First-principles data

PBE+U gives nickel(II) chromite in Fd-3m a bulk modulus B of 170 GPa. When NiCr2O4 (I41/amd) is measured, the bulk modulus is 183 GPa (powder, 300 K, synchrotron XRD in helium-loaded diamond-anvil cell).
RPBE gives jacobsite (Mn ferrite) a bulk modulus B of 139 GPa. Experiment gives it a bulk modulus of 185 GPa (spinel).
PBE gives tetragonal sodium tetrathiophosphate (remark: the highest of several in any direction) a wavenumber of the LO mode at the zone centre of 541 cm-1.
vdW-DF-cx predicts that KYbW in C2/c has a formation energy per atom of -2.51 eV atom⁻¹.